First-principles data

HSE06 predicts that LiSr3TcO6 (space group R-3c) has a calculated bandgap energy of 1.62 eV.

HSE06 gives C6H16O4SSn (space group P-1) a calculated bandgap energy of 6.17 eV.

r2SCAN predicts that Zn2Ga4Al5 (space group P-1) has a calculated bandgap energy of 0.00 eV.

As measured, NaCuZrSe3 (Pnma) has an optical gap of 1.0 eV (at an unstated temperature, by diffuse reflectance, on a powder). HSE06 gives NaCuZrSe3 (space group Pnma) a calculated bandgap energy of 1.04 eV.

HSE06 predicts that CaRe2O8 (space group P-3m1) has a calculated bandgap energy of 5.47 eV.

HSE06 predicts that NaPu2F8 (space group P-1) has a calculated bandgap energy of 0.26 eV.

HSE06 gives BaPd3O4 (space group Pm-3n) a calculated bandgap energy of 0.27 eV.

r2SCAN gives Y2NiIrAl4 (space group Amm2) a calculated bandgap energy of 0.00 eV.

GW (G0W0 from r2SCAN) gives BaGeF6 (space group R-3m) a calculated bandgap energy of 11.07 eV.

r2SCAN+rVV10 predicts that C28H18N4O4S4 (space group P-1) has a calculated bandgap energy of 1.17 eV.

HSE06 predicts that SrAs2O6 (space group C2/c) has a calculated bandgap energy of 4.86 eV.

r2SCAN gives CoAl3 (space group Cmcm) a calculated bandgap energy of 0.00 eV.

HSE06 predicts that BaN (space group C2/m) has a calculated bandgap energy of 1.25 eV.

r2SCAN gives Y2RhSi2 (space group C2/m) a calculated bandgap energy of 0.00 eV.

HSE06 gives CsCe(CO3)2 (space group C2/c) a calculated bandgap energy of 4.44 eV.

HSE06 predicts that C8H2O4Br4 (space group C2/m) has a calculated bandgap energy of 4.40 eV.